HSE06 hybrid DFT predicts that ordered Hg₀.₄Cd₀.₆Cl₂ (space group R3̄m, no. 166) has a calculated E_g^dir of 3.61 eV.

HSE06+D3 predicts that BeGaAsI (space group P3̄m1, no. 164) has a calculated E_g^dir of 1.68 eV, a volumetric mass density of 4.92 g cm⁻³ and an energy relative to the most stable decomposition products of 185 meV per atom.

r2SCAN meta-GGA predicts that lithium zinc chloride (Li₂ZnCl₄) (space group I4/mmm, no. 139) has a calculated E_g^dir of 4.34 eV.

r2SCAN meta-GGA gives NbSe₂Cl₂ (space group C2/m, no. 12) a calculated E_g^dir of 1.14 eV.

HSE06 hybrid DFT predicts that Na₂Sc₂Si₃O₁₀ (space group P1̄, no. 2) has a calculated E_g^dir of 6.44 eV.

r2SCAN+rVV10 predicts that Ca(OH)I (space group Pnma, no. 62) has a calculated E_g^dir of 4.36 eV.

HSE06 hybrid DFT gives Lu₂ScGa₅O₁₂ (space group I4₁/acd, no. 142) a calculated E_g^dir of 5.29 eV.

HSE06 hybrid DFT gives lithium hexachlorohafnate (Li₂HfCl₆) (space group P3̄1m, no. 162) a calculated E_g^dir of 5.34 eV.

HSE06 hybrid DFT gives beta-zirconium chloronitride a calculated E_g^dir of 3.18 eV. In the lab, it shows a smallest direct gap of 3.4 eV (at an unstated temperature, by optical absorption).

r2SCAN meta-GGA predicts that yttrium monoaluminate (YAlO₃) (space group Pnma, no. 62) has a calculated E_g^dir of 6.27 eV.

HSE06 hybrid DFT predicts that MgWN₂ (space group P6₃/mmc, no. 194) has a calculated E_g^dir of 2.41 eV.

PBE0 predicts that cadmium diphosphate (Cd₂P₂O₇) (space group C2/m, no. 12) has a calculated E_g^dir of 6.25 eV and a volumetric mass density of 4.79 g cm⁻³. In the lab, Cd2P2O7 (P-1) shows a density of 4.97 g/cm³.

HSE06 hybrid DFT predicts that BC2N (space group Amm2) has a calculated E_g^dir of 1.82 eV.

HSE06 hybrid DFT gives Ba3Cu2H8 (space group R-3m) a calculated E_g^dir of 3.16 eV.

HSE06 hybrid DFT gives Nd₃AlTi₃O₁₂ (space group P1, no. 1) (remark: 4f levels left out) a calculated E_g^dir of 3.92 eV.

r2SCAN meta-GGA gives Ba₂Ca₂Ti₂O₇(O₂) (space group Pc, no. 7) a calculated E_g^dir of 2.83 eV.

HSE06 hybrid DFT gives NaAs₄O₆Cl (space group P6/mmm, no. 191) a calculated E_g^dir of 4.69 eV.

HSE06 hybrid DFT gives Sr₂HgBr₆ (space group R3̄, no. 148) a calculated E_g^dir of 3.28 eV.

HSE06 hybrid DFT gives Ba₂HIO₆ (space group Cm, no. 8) a calculated E_g^dir of 4.24 eV.

HSE06 hybrid DFT predicts that LuAgTe₂ (space group P3m1, no. 156) has a calculated E_g^dir of 2.45 eV.

HSE06 hybrid DFT predicts that Li₃CuTe₂ (space group Ibam, no. 72) has a calculated E_g^dir of 2.61 eV.

r2SCAN meta-GGA gives Mg₂(CN₂)Cl₂ (space group P3̄m1, no. 164) a calculated E_g^dir of 4.56 eV.

HSE06 hybrid DFT predicts that K₂SiTeO₆ (space group R3, no. 146) has a calculated E_g^dir of 5.26 eV.

HSE06 hybrid DFT predicts that Zn2GaSe3Br (space group Pm) has a calculated E_g^dir of 2.41 eV.

HSE06+D3 gives PCl5 (space group P4/n) a calculated E_g^dir of 3.32 eV, a volumetric mass density of 2.23 g cm⁻³ and an energy relative to the most stable decomposition products of -84 meV per atom. As measured, PCl5 (P4/n) has a density of 2.11 g/cm³ (tetragonal, X-ray density, X-ray diffraction).

r2SCAN+rVV10 gives LiTiPtAl (space group F4̄3m, no. 216) a calculated E_g^dir of 1.69 eV.

vdW-DF3-opt2 gives MgAl₂Te₄ (space group R3m, no. 160) a calculated E_g^dir of 0.33 eV.

HSE06 hybrid DFT gives InOCl (space group P4/nmm) a calculated E_g^dir of 2.09 eV.

HSE06 hybrid DFT predicts that dicesium telluride (Cs₂Te) (space group Pnma, no. 62) has a calculated E_g^dir of 2.65 eV. Measurements on it find a band gap of 3.3 eV.

HSE06 hybrid DFT gives K₂Cd₂O₃ (space group P2₁/c, no. 14) a calculated E_g^dir of 1.96 eV.

HSE06 hybrid DFT gives Sr2CaTeO6 (space group C2/m) a calculated E_g^dir of 5.48 eV.

HSE06 hybrid DFT predicts that bismuth copper selenium oxide (BiCuOSe) (space group P4/nmm, no. 129) has a calculated E_g^dir of 1.32 eV.